Calculated properties

Sc<sub>3</sub>HfN<sub>4</sub> (Cmmm, No. 65) was studied in DFT-r2SCAN, where its highest vibration at Γ, without the longitudinal shift equals 640 cm⁻¹. Within r2SCAN+rVV10, C2HN3 (P63/mcm) is found to have a highest vibration at Γ, without the longitudinal shift of 3604 cm⁻¹, a strongest Raman line between 120 and 400 cm⁻¹ of 381 cm⁻¹, a scattering efficiency of the strongest Raman line between 120 and 400 cm⁻¹ of 16.6 10⁻⁹ per cm and steradian, a share of the strongest Raman line between 120 and 400 cm⁻¹ in the spectrum's area of 2 % and a scattering efficiency of all the Raman lines between 120 and 400 cm⁻¹, longitudinal ones aside of 18.6 10⁻⁹ per cm and steradian. Within DFT-r2SCAN, NaCd<sub>12</sub>In (P-6, No. 174) is found to have a highest vibration at Γ, without the longitudinal shift of 202 cm⁻¹, a lowest optical vibration of 30 cm⁻¹ and a frequency of Na in step with its own copies of 177 cm⁻¹. Within r2SCAN+rVV10, KOsCl<sub>6</sub> (R-3, No. 148) is found to have a highest vibration at Γ, without the longitudinal shift of 379 cm⁻¹, a frequency of the strongest infrared line of 317 cm⁻¹, a share of the strongest infrared line in the strength of all of 54 %, a strength of the strongest infrared line of 786 km/mol per formula unit and a strength per volume of all the infrared lines of 7.32 km/mol per Å³. scheelite-type barium molybdate(VI) was studied in DFT-r2SCAN, where its highest vibration at Γ, without the longitudinal shift equals 908 cm⁻¹, its strongest Raman line between 700 and 1400 cm⁻¹ equals 908 cm⁻¹, its scattering efficiency of the strongest Raman line between 700 and 1400 cm⁻¹ equals 246.2 10⁻⁹ per cm and steradian, its share of the strongest Raman line between 700 and 1400 cm⁻¹ in the spectrum's area equals 32 % and its scattering efficiency of all the Raman lines between 700 and 1400 cm⁻¹, longitudinal ones aside equals 344.5 10⁻⁹ per cm and steradian. When it is measured, the highest zone-centre phonon is 892 cm⁻¹ (spontaneous Raman). Within DFT-r2SCAN, rock-salt AgCl (Fm-3m) is found to have a highest vibration at Γ, without the longitudinal shift of 115 cm⁻¹, a share of the strongest infrared line in the strength of all of 100 %, a strength of the strongest infrared line of 217 km/mol per formula unit, a strength per volume of all the infrared lines of 5.09 km/mol per Å³ and a frequency of the strongest infrared line of 115 cm⁻¹. In the lab, it shows a highest zone-centre phonon of 119 cm⁻¹ (25 K, far-infrared reflection). Within DFT-r2SCAN, Ho<sub>5</sub>YN<sub>4</sub> (P-3m1, No. 164) is found to have a highest vibration at Γ, without the longitudinal shift of 534 cm⁻¹ and a lowest optical vibration of -93 cm⁻¹. LiYMg<sub>8</sub> (P3m1, No. 156) was studied in DFT-r2SCAN, where its highest vibration at Γ, without the longitudinal shift equals 296 cm⁻¹, its lowest optical vibration equals 32 cm⁻¹ and its frequency of Y in step with its own copies equals 65 cm⁻¹. Within DFT-r2SCAN, Pa5Ni4In (P4/m) is found to have a highest vibration at Γ, without the longitudinal shift of 189 cm⁻¹. Within DFT-r2SCAN, B<sub>6</sub>O (hexaboron monoxide) (R-3m, No. 166) is found to have a highest vibration at Γ, without the longitudinal shift of 1155 cm⁻¹, a frequency of the strongest Raman line above 50 cm⁻¹ of 1155 cm⁻¹, a scattering efficiency of the strongest Raman line above 50 cm⁻¹ of 282.2 10⁻⁹ per cm and steradian, a share of the strongest Raman line in the spectrum's area of 44 % and a scattering efficiency of all the Raman lines above 50 cm⁻¹, longitudinal ones aside of 642.8 10⁻⁹ per cm and steradian. Ba<sub>2</sub>Nd<sub>7</sub>P<sub>6</sub> (C2/m, No. 12) was studied in r2SCAN+rVV10, where its highest vibration at Γ, without the longitudinal shift equals 298 cm⁻¹, its lowest optical vibration equals 10 cm⁻¹ and its frequency of Ba in step with its own copies equals 35 cm⁻¹. Within DFT-r2SCAN, calcium metaborate(II) is found to have a highest vibration at Γ, without the longitudinal shift of 1454 cm⁻¹, a share of the strongest infrared line between 770 and 1250 cm⁻¹ in the strength of all of 17 %, a strength of the strongest infrared line between 770 and 1250 cm⁻¹ of 1020 km/mol per formula unit, a strength per volume of all the infrared lines between 770 and 1250 cm⁻¹ of 39.56 km/mol per Å³ and a strongest infrared line between 770 and 1250 cm⁻¹ of 777 cm⁻¹.